DFT results

According to DFT-LDA, Y₂GeBrCl in C2/m, #12 has a maximum phonon frequency at Γ (simulation cell) of 240.4 cm⁻¹ and a formation energy referenced to the P-3m1 phases of Y₂GeCl₂ and Y₂GeBr₂ of 1.823 meV/atom.

At the r2SCAN meta-GGA level, RbSnS₂F in P2₁/m, #11 shows a mean first-shell distance at the S site of 2.567 angstrom.

According to DFT-LDA, ordered GaP₀.₂₅As₀.₂₅Sb₀.₅ in Pmm2, #25 has a calculated smallest valence-to-conduction band gap at the same k-point of 0.203 eV.

At the MS-PBEl level, SrCuSbF in P4/nmm shows an enthalpy of formation of -1.7 eV/atom.

At the r2SCAN meta-GGA level, M-fergusonite LuNbO₄ shows a lowest ω_opt(Γ) (< 0 if imaginary) of 113.5 cm⁻¹, an orientationally averaged electronic relative permittivity εr,∞ of 4.621 and an isotropically averaged refractive index n(λ → ∞) of 2.150.

According to HSE06+D3(BJ), TiS₂ in R3m, #160 has a calculated smallest valence-to-conduction band gap at the same k-point of 1.557 eV.

At the HSE06 hybrid DFT level, NbAuAl₂ in P4/mmm, #123 (biaxially strained by +2% in the (100) plane) shows a V/N of 16 Å³/atom.

At the r2SCAN meta-GGA level, CsAg2RhF6 in R-3 shows a V/N of 18 Å³/atom.

At the HSE06 hybrid DFT level, Hf2CuAl in Amm2 (remark: without LO-TO splitting) shows a top zone-centre optical mode of 346 cm⁻¹.

According to PET-OMAD-S (machine-learned potential), LaPtP in P-6m2, #187 has an elastic stiffness constant C44 of 52.11 GPa, a Poisson's ratio (Hill) of 0.309, a longitudinal sound speed in the polycrystalline material of 4.480 km s⁻¹, a shear sound speed (polycrystalline) of 2.354 km s⁻¹ and an elastic Debye temperature θD of 286.2 K.

At the rVV10 level, HgPbS₂ in P-4m2, #115 shows a calculated smallest valence-to-conduction band gap at the same k-point of 0.879 eV.

According to r2SCAN meta-GGA, Hg2Zn2Se3Te in C2 (remark: without LO-TO splitting) has a top zone-centre optical mode of 210 cm⁻¹.

At the optB86b-vdW level, YScAg₄ in C2/m, #12 (biaxially strained by +1.5% in the (010) plane) shows a DOS within ~0.2 eV of EF of 0.436 states/eV per atom.

At the DFT (PBEsol) level, ordered Mg₀.₂Zn₀.₆Cd₀.₂Te in P1, #1 shows an average distance from Cd to its 4 nearest neighbors of 2.802 angstrom.

In the lab, unstrained SrFeO3 (cubic perovskite, Pm-3m) shows an ordered moment of 2.96 μB (single crystal, for Fe, 2 K, single-crystal neutron diffraction). According to HISS, cubic perovskite SrFeO3 in Pm-3m (+4.5% uniaxial strain along [001]) has a DOS within ~0.2 eV of EF of 0.077 states/eV per atom, a spin polarisation in the vicinity of the Fermi level of 100 %, a max. atomic spin moment ms of 3.747 μ_B, a strain energy of 14.39 meV/atom and a σ (uniaxial, tension positive) of 8.683 GPa.

According to SOGGA, FeGa₂ in Fddd, #70 has a bulk modulus of 165 GPa.